Calculated properties

DFT-r2SCAN run on ordered In0.5Ga0.25Al0.25P in #8, -3.6% biaxial strain in the (100) plane finished: d_max from In to its first coordination shell = 2.542 Å, perpendicular strain ε_⊥ along the (100) normal = 1.983 %
DFT (LDA) run on La2CdCu in #123 finished: calculated VBM–CBM gap = 0.00 eV
PBEsol+U run on ordered Sr0.5Ca0.5MoO4 in #82 finished: m_h* (harmonic average over directions) = 2.313 mₑ
PBEsol+D3(BJ)-ATM+SOC run on CsAgPo in #129, +3% biaxial strain in the (001) plane, other dimensions held finished: energy difference ΔE with respect to the unstrained lattice = 8.937 meV atom⁻¹, mean biaxial stress (tension positive) = 1.304 GPa
PET-OMAD-S (machine-learned potential) run on wurtzite GaP in P63mc finished: K_0 = 77 GPa; vs observed: GaP (zincblende, F-43m): bulk modulus 90 GPa (300 K)
DFT-HSE06 run on Ti2CuAl in #123 finished: calculated VBM–CBM gap = 0.00 eV
N12 run on Sc3HfZr2P6 in #12 finished: volume = 17.2 Å³/atom
SOGGA run on TiAl3-type Pd3In, +2% biaxial strain in the (110) plane finished: volume = 15.8 Å³/atom
DFT-r2SCAN run on A15 V3Au in Pm-3n, -1.6% biaxial strain in the (110) plane (remark: without LO-TO splitting) finished: highest phonon wavenumber at q = 0 (without LO–TO splitting) = 259 cm^-1
AM05 run on Sc3TiCu4 in #123 (remark: doubtful: it includes the strain energy of another functional's geometry) finished: ΔE_f = -0.17 eV atom⁻¹
MS1 run on Cd2HgS2Te in P3m1 finished: ΔE_f = -0.39 eV atom⁻¹
SevenNet-l3i5 (machine-learned potential) run on Ag3Sn4 in R-3m finished: lowest q = 0 optical phonon frequency ν_opt (minus sign if imaginary) = 38.58 cm^-1
DFT-HSE06 run on ordered Mg0.5Cd0.5Se0.5S0.5 in #25, -1.5% biaxial strain in the (001) plane (remark: without LO-TO splitting) finished: highest phonon wavenumber at q = 0 (without LO–TO splitting) = 279 cm^-1
rigid-ion Morse (force field) run on rutile SnO2 in P42/mnm, +2.4% uniaxial strain along [100] finished: energy difference ΔE with respect to the unstrained lattice = 3.857 meV atom⁻¹, uniaxial stress (+ tensile, − compressive) = 4.369 GPa
HISS run on La2MgZnN in #123, at 3 GPa finished: volume = 21.9 Å³/atom
DFT-HSE06 run on ordered RuRh2In2.5Ga0.5 in #107, +2% uniaxial strain along [110] finished: calculated VBM–CBM gap = 0.00 eV
BEEF-vdW run on Zr3PdPt2Zn3In3 in #44 (remark: doubtful: it includes the strain energy of another functional's geometry) finished: ΔE_f = -0.48 eV atom⁻¹
DFT-r2SCAN run on Mg3Cu2Sn in #123 finished: theoretical density = 4.910 g cm⁻³, mean nearest-neighbour (NN) spacing = 2.779 Å, unit cell dimension a = 3.148 Å, unit-cell parameter c = 10.88 Å, average distance from the Sn site to its 12 nearest neighbors = 3.205 Å
r2SCAN-L run on TaPt2 in #71 finished: density of electronic states g(E) within roughly 0.2 eV on either side of the Fermi level = 0.556 states/eV per atom, mean Fermi speed = 5.742 10⁵ m/s
PET-OMat-S (machine-learned potential) run on HfNbTiN3 in #149 finished: G_Hill = 121.6 GPa, E_Hill = 315.1 GPa, c11 = 387.0 GPa, c12 = 151.2 GPa, c13 = 190.0 GPa, c33 = 499.1 GPa
MS1 run on ZrTa3O6 in #148 finished: ΔE_f = -2.70 eV atom⁻¹
DFT-r2SCAN run on AgCuZnSiSe4 in I-4, +0.5% biaxial strain in the (100) plane (remark: without LO-TO splitting) finished: highest phonon wavenumber at q = 0 (without LO–TO splitting) = 399 cm^-1
r2SCAN+SOC run on ordered BaZn0.5Cd1.5Ge2 in #21 finished: volume = 24.2 Å³/atom
MACE-MPA-0 (machine-learned potential) run on NbCuAl in #194 finished: K_0 = 150 GPa
DFT-PBEsol run on WNbSiGe in #25 finished: volume = 15.7 Å³/atom
DFT-r2SCAN run on ordered Cd0.25Zn0.75S in #160, at 1.5 GPa finished: ΔV/V_0 = -1.976 %
DFT-PBEsol run on ordered YTaGe0.5Si0.5 in #99 finished: ΔE_f = -0.65 eV atom⁻¹
MACE-MPA-0 (machine-learned potential) run on PtSb2 in Fm-3m (remark: without LO-TO splitting) finished: highest phonon wavenumber at q = 0 (without LO–TO splitting) = 118 cm^-1; vs observed: PtSb2 (Pa-3): highest zone-centre phonon 202 cm⁻¹ (single crystal, 295 K, far-infrared reflectivity)
TM run on HfFe4Pd in #216 finished: density of electronic states g(E) within roughly 0.2 eV on either side of the Fermi level = 0.848 states/eV per atom, spin polarisation in the vicinity of the Fermi level = -30.53 %, largest on-site spin moment = 2.196 μB
DFT-PBEsol run on ScInN2 in R-3m finished: calculated lowest direct band-gap energy E_dir = 2.592 eV
DFT-r2SCAN run on MnPtNi4 in Cmmm, -1.5% uniaxial strain along [100] finished: d_max from Pt to its first coordination shell = 2.615 Å, mean transverse strain ε_trans = 0.563 %
PET-MAD-S 1.6 (machine-learned potential) run on Ga2AsSb in Pmn21 finished: ΔE_f = -0.32 eV atom⁻¹